crystal	symmetry	system	functional	remark	highest Γ-point phonon frequency [cm^-1]	measured
LuAg2	P6/mmm	-	DFT (PBEsol)	without LO-TO splitting	178	-
IrCu3Al3	R3m	-	SevenNet-l3i5 (machine-learned potential)	without LO-TO splitting	402	-
C6Cl4O2	P21/c	at 3 GPa	rVV10	without LO-TO splitting	1634	C6Cl4O2 (P21/c) at ambient pressure: highest zone-centre phonon 1690 cm⁻¹ (powder, FTIR absorption)